Computed values

- wurtzite GaN (P6₃mc), (101̄0) facet, film thickness 11.0 Å: DFT (r2SCAN) E_vac − E_VBM 5.95 eV; vs expt.: GaN (P63mc): ionisation energy = 7.5 eV (p-type; sum of electron affinity and band gap)
- wurtzite TeZn, (101̄0) facet, film thickness 14.8 Å: PBE+D3(BJ) E_vac − E_VBM 5.10 eV; vs expt.: TeZn (F-43m): ionisation energy = 5.79 eV
- WMoSe4 (C2/m), sheet, 2 layers: DFT (LDA) E_vac − E_VBM 5.29 eV
- guanajuatite (Bi₂Se₃), (100) facet, film thickness 11.7 Å: DFT-PBE E_vac − E_VBM 5.37 eV
- ordered PbS₀.₈Te₀.₂ (C2/m), (010) facet, film thickness 6.5 Å: DFT (r2SCAN) E_vac − E_VBM 4.59 eV
- CaO₄S (F4̄3m), (110) facet, film thickness 12.0 Å: HSE06@PBE E_vac − E_VBM 8.66 eV
- 3C-GaP, (110) facet, film thickness 9.6 Å: SCAN E_vac − E_VBM 5.60 eV; vs expt.: ionisation energy = 6.01 eV ((110) face)
- ClHPb (P6₃/mmc), (112̄0) facet, film thickness 5.9 Å: DFT-PBE E_vac − E_VBM 4.11 eV
- chalcopyrite AgInSe₂, (110) facet, film thickness 12.9 Å: DFT (r2SCAN) E_vac − E_VBM 5.83 eV
- AlAs₃Ga₂ (I4̄m2), (100) facet, film thickness 4.1 Å: DFT-PBE E_vac − E_VBM 5.38 eV
- SnGeS2 (Cm), (010) surface, 5.8 Å film: WC E_vac − E_VBM 4.12 eV
- ordered InSe₀.₅S₀.₅ (Cm), atomically thin sheet, 2L: HSE06@PBE (remark: doubtful) E_vac − E_VBM 6.17 eV
- Al2NP (R3m), (11-20) surface, 6.9 Å film: DFT-PBEsol E_vac − E_VBM 5.28 eV
- HgSeTe₂Zn₂ (Imm2), (100) facet, film thickness 8.6 Å: DFT-PBE E_vac − E_VBM 5.15 eV
- AsBrCr (P3m1), atomically thin sheet, 2L: rev-vdW-DF2 (remark: doubtful) E_vac − E_VBM 5.16 eV
- CdS₂SeZn₂ (I4̄m2), (100) facet, film thickness 9.9 Å: DFT (r2SCAN) E_vac − E_VBM 6.03 eV
- rosiaite-type CaO₆Sb₂, (112̄0) facet, film thickness 7.9 Å: PBE+D4 E_vac − E_VBM 7.07 eV
- Pb₃Se₂Sn₂Te₃ (Imm2), (010) facet, film thickness 6.3 Å: DFT-PBEsol E_vac − E_VBM 4.00 eV
- I₅La₃Si (P1̄), (010) facet, film thickness 8.7 Å: DFT-PBEsol E_vac − E_VBM 3.94 eV
- CdCl2 (R-3m), sheet, 3 layers: PBE+D3(BJ) E_vac − E_VBM 7.96 eV
- rock-salt BrRb, (110) facet, film thickness 14.5 Å: hybrid DFT (HSE06) E_vac − E_VBM 6.25 eV
- Sb₂Se₂Te (R3m), atomically thin sheet, 2L: DFT (LDA) (remark: doubtful) E_vac − E_VBM 5.77 eV
- Ga₂NP (P3m1), (112̄0) facet, film thickness 7.0 Å: DFT (r2SCAN) E_vac − E_VBM 5.51 eV
- LiNaSe (F4̄3m), (110) facet, film thickness 13.8 Å: SCAN (remark: doubtful: the cells may differ in a second way, such as a distortion that only some of them made, so their differences needn't come from the stated change) E_vac − E_VBM 4.64 eV